Calculated properties

Ti₅Co₄Au in #123 was studied in DFT-r2SCAN, where its volume equals 14.1 Å3/atom. ScPdAgIn in F-43m was studied in DFT-r2SCAN, where its volume equals 18.2 Å3/atom. Within DFT-r2SCAN, RbCoTiSe₃ in #11 is found to have a volume of 24.6 Å3/atom. Within DFT-r2SCAN, Cr₃GaC in #63 is found to have a volume of 11.8 Å3/atom. LaFeO2(O2) in P-1 was studied in r2SCAN+U, where its volume equals 13.0 Å3/atom. DyRh₃C in #221 was studied in DFT-r2SCAN, where its volume equals 14.2 Å3/atom. Within DFT-r2SCAN, NiRhTe₆ in #148 is found to have a volume of 24.6 Å3/atom. Within DFT-r2SCAN, Rh₂IrZn in #123 is found to have a volume of 13.7 Å3/atom. Pd₃RhO₆ in #65 was studied in DFT-r2SCAN, where its volume equals 11.3 Å3/atom. Eu₃GdAl₈ in #160 was studied in DFT-r2SCAN, where its volume equals 21.3 Å3/atom. HgBrCl in #11 was studied in r2SCAN+rVV10, where its volume equals 29.8 Å3/atom. Within r2SCAN+rVV10, Fr₅NbO₄F₂ in #38 is found to have a volume of 27.3 Å3/atom. MoAlP in #107 was studied in DFT-r2SCAN, where its volume equals 13.8 Å3/atom. In3GaF6 in Fm-3m was studied in DFT-r2SCAN, where its volume equals 17.6 Å3/atom. Sc₄TaFe₁₉P₁₂ in #6 was studied in DFT-r2SCAN, where its volume equals 12.4 Å3/atom. Sr₂SnO₂S₂ in #12 was studied in DFT-r2SCAN, where its volume equals 19.9 Å3/atom. Within r2SCAN+rVV10, SmDyNBrCl₂ in #12 is found to have a volume of 23.5 Å3/atom. VFe₂Pd₉ in #123 was studied in DFT-r2SCAN, where its volume equals 14.4 Å3/atom. Tl₆MnNbS₈ in #215 was studied in r2SCAN+rVV10, where its volume equals 27.0 Å3/atom. Within DFT-r2SCAN, Cu₂Au₆Al in #69 is found to have a volume of 15.8 Å3/atom. Within r2SCAN+U, VPO4 in Pnma is found to have a volume of 11.0 Å3/atom. When VPO4 (Cmcm) is measured, the volume is 10.65 Å³/atom (diffraction). Ba₇In₃O₂ in #65 was studied in DFT-r2SCAN, where its volume equals 33.5 Å3/atom. Within r2SCAN+rVV10, Am₂OCl₈ in #71 is found to have a volume of 30.2 Å3/atom. Within DFT-r2SCAN, Ti₂RuIr in #123 is found to have a volume of 14.6 Å3/atom. C₁₂H₁₅NO₄S in #2 was studied in r2SCAN+rVV10, where its volume equals 9.7 Å3/atom. Within DFT-r2SCAN, Ca₂Pd₂ZnAl in #72 is found to have a volume of 21.1 Å3/atom. Y3Cu4Si2 in C2/m was studied in DFT-r2SCAN, where its volume equals 18.5 Å3/atom. Within r2SCAN+U, CoTi(SO₄)₃ in #9 is found to have a volume of 13.6 Å3/atom. Within r2SCAN+U, Zn₃V₉O₁₆ in #5 is found to have a volume of 10.7 Å3/atom. C₁₂H₁₀N₁₀Zn in #2 was studied in r2SCAN+rVV10, where its volume equals 10.2 Å3/atom. Within r2SCAN+U, MgMnTaO6 in P42nm is found to have a volume of 10.6 Å3/atom. Within DFT-r2SCAN, Y₂ScRhAl₃Si₂ in #38 is found to have a volume of 18.5 Å3/atom.